Simulation summary

stannite copper manganese tin sulfide in I4̄2m, +1.5% biaxial strain in the (001) plane, other dimensions held by HSEsol → magnetic moment 0.62 μB/atom [observed: unstrained Cu2MnSnS4 (I-42m): saturation moment per atom = 0.5875 μB (in a saturating field, 1.4 K, vibrating-sample magnetometry)]
L12 AuPd₃ in Pm3̄m by PW91 → formation energy -0.05 eV/atom
delta-WN in P-6m2, +2% biaxial strain in the (0001) plane by DFT-LDA (remark: without LO-TO splitting) → highest zone-center phonon 481 cm-1
monoclinic IrNi₇Si₈ in Cm, +1% biaxial strain in the (001) plane by GGA-PBEsol → density of states within about 0.4 eV of the Fermi level 0.264 states/eV per atom, energy relative to the unstrained cell 2.327 meV/atom, mean in-plane stress, positive in tension 3.051 GPa
trigonal ordered Sn₀.₅Ge₀.₅ in P3m1, +2.4% biaxial strain in the (0001) plane, other dimensions held by AM05 → calculated band gap 0.00 eV
orthorhombic TaVS₅ in Pmm2, at 9 GPa by DFT-LDA → longest distance from V to its first shell of neighbours 2.445 Å, change in volume -7.418 %
NaLi3H4 in Pmmm by SevenNet-0+D3(BJ) (machine-learned potential) → bulk modulus 50 GPa
monoclinic In₄Al₂N₅P in Cm by PET-OMAD-S (machine-learned potential) → shear modulus (Hill average) 54.11 GPa, Young's modulus (Hill average) 142.3 GPa, Poisson's ratio (Hill average) 0.315, Vickers hardness (empirical estimate) 8.171 GPa, longitudinal speed of sound in a polycrystal 5.953 km/s, transverse speed of sound in a polycrystal 3.092 km/s
hafnium disulfide, atomically thin sheet by r²SCAN → hole mass (harmonic mean over directions) 0.269 m_e
cubic NiMo₂ in Fm3̄m by PET-OMat-S (machine-learned potential) → lowest optical phonon at the zone centre (negative if imaginary) 161.9 cm⁻¹
rhombohedral ScZnAlO₄ in R3m, +2% biaxial strain in the (0001) plane by PET-OMAD-S (machine-learned potential) (remark: without LO-TO splitting) → highest zone-center phonon 695 cm-1
orthorhombic TiNiGePb in Pmn2₁ by GGA-PBEsol → formation energy -0.27 eV/atom
trigonal HfSnS₂Se₂ in P3m1, at 2 GPa by GW (G0W0 from PBE) → calculated smallest direct gap 1.948 eV
orthorhombic Fe₃CoNi₂ in Pmmm, at 7.5 GPa by GGA-PBEsol → density of states within about 0.2 eV of the Fermi level 0.900 states/eV per atom, spin polarisation near the Fermi level -47.13 %, largest spin moment on one atom 2.566 μB
Ruddlesden-Popper Sr2ZrO4 in I4/mmm, -4.5% biaxial strain in the (001) plane by GGA-PBEsol → volume 14.3 Å³/atom
LiNbF6 in R-3 by GGA-PBE → volume 14.4 Å³/atom
Ni2GaAl in P4/mmm by SCAN → density of states within about 0.2 eV of the Fermi level 0.423 states/eV per atom, mean Fermi velocity 6.930 10⁵ m/s
trigonal CdZnSeTe in P3m1, -1.5% uniaxial strain along [1-100] by GGA-PBE → lowest optical phonon at the zone centre (negative if imaginary) 37.61 cm⁻¹
hexagonal Sn₂N₂S in P6₃/mmc by RPBE → lowest optical phonon at the zone centre (negative if imaginary) -53.83 cm⁻¹
SnCdS2 in P4mm by rev-vdW-DF2 (remark: doubtful) → density of states within about 0.2 eV of the Fermi level 0.132 states/eV per atom
orthorhombic BaMn₂Nb₂O₉ in Cmc2₁ by PBE+U → largest spin moment on one atom 3.970 μB
Sn2GeSi7 in Imm2 by r²SCAN → formation energy 0.11 eV/atom
monoclinic Ag₂NiSn in Pm, +3.6% biaxial strain in the (001) plane by r²SCAN → density of states within about 0.2 eV of the Fermi level 0.372 states/eV per atom
orthorhombic Ge₂N₂O in Cmc2₁, -1.5% uniaxial strain along [001], other dimensions held by GLLB-SC → electron effective mass 0.34 m_e